Calculated properties

At the HSE06 level, IrCu2Al (I4/mmm) (remark: without LO-TO splitting) shows a top zone-centre optical mode of 281 cm⁻¹. At the PET-OMAD-S (machine-learned potential) level, BaCd2N2 (P-3m1) (remark: without LO-TO splitting) shows a top zone-centre optical mode of 408 cm⁻¹. According to rVV10, 2H-SnS2 (sheared by +1.5% between the [0001] and [11-20] axes) (remark: without LO-TO splitting) has a top zone-centre optical mode of 313 cm⁻¹. In the lab, unstrained SnS2 (P-3m1) shows a highest zone-centre phonon of 339 cm⁻¹ (single crystal, room-temperature far-infrared reflectivity). According to PBEsol, YNi2Ga2C (P4/mmm) (remark: without LO-TO splitting) has a top zone-centre optical mode of 414 cm⁻¹. According to PBEsol, Ti6Cd2Cu (Fmmm) (uniaxial strain ε = +1.5% along [010]) (remark: without LO-TO splitting) has a top zone-centre optical mode of 278 cm⁻¹. According to LDA, CoTeI (Pmmn) (+2.4% uniaxial strain along [100], other dimensions held) (remark: without LO-TO splitting) has a top zone-centre optical mode of 247 cm⁻¹. At the SevenNet-0 (machine-learned potential) level, ZrN (P-62m) (remark: without LO-TO splitting) shows a top zone-centre optical mode of 559 cm⁻¹. At the HSE06 level, Rb2TiCl2I4 (C2/m) (remark: without LO-TO splitting) shows a top zone-centre optical mode of 367 cm⁻¹. At the HSE06 level, LaInSi2 (P-3m1) (remark: without LO-TO splitting) shows a top zone-centre optical mode of 314 cm⁻¹. According to PBEsol, Fr6Te2SeS (P3) (remark: without LO-TO splitting) has a top zone-centre optical mode of 361 cm⁻¹. At the r2SCAN level, SnCd2Zn2Te5 (R3m) (remark: without LO-TO splitting) shows a top zone-centre optical mode of 176 cm⁻¹. At the r2SCAN level, Hf2ZrTiO8 (Cmm2) ((001) biaxial strain, ε = -1.2%) (remark: without LO-TO splitting) shows a top zone-centre optical mode of 823 cm⁻¹. According to PET-MAD-S 1.6 (machine-learned potential), L12 Ni3Sn (+3% (001) biaxial strain, out-of-plane dimension fixed) (remark: without LO-TO splitting) has a top zone-centre optical mode of 222 cm⁻¹. According to PBEsol, PtS (P42/m) (uniaxial strain ε = -1.5% along [110]) (remark: without LO-TO splitting) has a top zone-centre optical mode of 448 cm⁻¹. At the r2SCAN level, Ba2In2O5 (Ima2) (remark: without LO-TO splitting) shows a top zone-centre optical mode of 643 cm⁻¹. According to HSE06, TiNi4Ga (Cmmm) (remark: without LO-TO splitting) has a top zone-centre optical mode of 412 cm⁻¹. According to PET-OMAD-S (machine-learned potential), ZnPtPd2 (P4/mmm) (remark: without LO-TO splitting) has a top zone-centre optical mode of 225 cm⁻¹. At the r2SCAN level, half-Heusler ScPtSb (F-43m) (remark: without LO-TO splitting) shows a top zone-centre optical mode of 228 cm⁻¹. According to rVV10, Pb2Bi2STe4 (R3m) (remark: without LO-TO splitting) has a top zone-centre optical mode of 185 cm⁻¹. At the r2SCAN level, LiFeF6 (R-3) (remark: without LO-TO splitting) shows a top zone-centre optical mode of 680 cm⁻¹. At the PBEsol level, RbScGeBr6 (P312) (remark: without LO-TO splitting) shows a top zone-centre optical mode of 253 cm⁻¹. At the r2SCAN level, V3Cr (P4/mmm) (remark: without LO-TO splitting) shows a top zone-centre optical mode of 302 cm⁻¹. According to r2SCAN, NbAs2 (C2/m) (remark: without LO-TO splitting) has a top zone-centre optical mode of 289 cm⁻¹. When it is measured, the highest zone-centre phonon is 300 cm⁻¹ (monoclinic, single crystal, 10 K, polarized Raman scattering). According to PBEsol, TaHf4VC3 (P3m1) (remark: without LO-TO splitting) has a top zone-centre optical mode of 616 cm⁻¹. At the SevenNet-0 (machine-learned potential) level, LaYOs4 (F-43m) (remark: without LO-TO splitting) shows a top zone-centre optical mode of 175 cm⁻¹. According to PBEsol, Mg3STe2 (P-3m1) ((10-10) biaxial strain, ε = +2%) (remark: without LO-TO splitting) has a top zone-centre optical mode of 296 cm⁻¹. According to HSE06, AuSO4 (I-4) (remark: without LO-TO splitting) has a top zone-centre optical mode of 1050 cm⁻¹. According to r2SCAN, LiCuGa2Se2S2 (C2) (+2.4% biaxial strain in the (010) plane) (remark: without LO-TO splitting) has a top zone-centre optical mode of 369 cm⁻¹. According to PET-OMat-S (machine-learned potential), BeAg2SnSe4 (I-42m) (remark: without LO-TO splitting) has a top zone-centre optical mode of 467 cm⁻¹. At the r2SCAN level, Pb3Sn2Se2Te3 (R3m) (remark: without LO-TO splitting) shows a top zone-centre optical mode of 141 cm⁻¹. According to PBEsol, ZnIn2TiO6 (R3) (-4.5% uniaxial strain along [0001]) (remark: without LO-TO splitting) has a top zone-centre optical mode of 669 cm⁻¹. According to r2SCAN, GeSi4 (C2/m) (remark: without LO-TO splitting) has a top zone-centre optical mode of 506 cm⁻¹.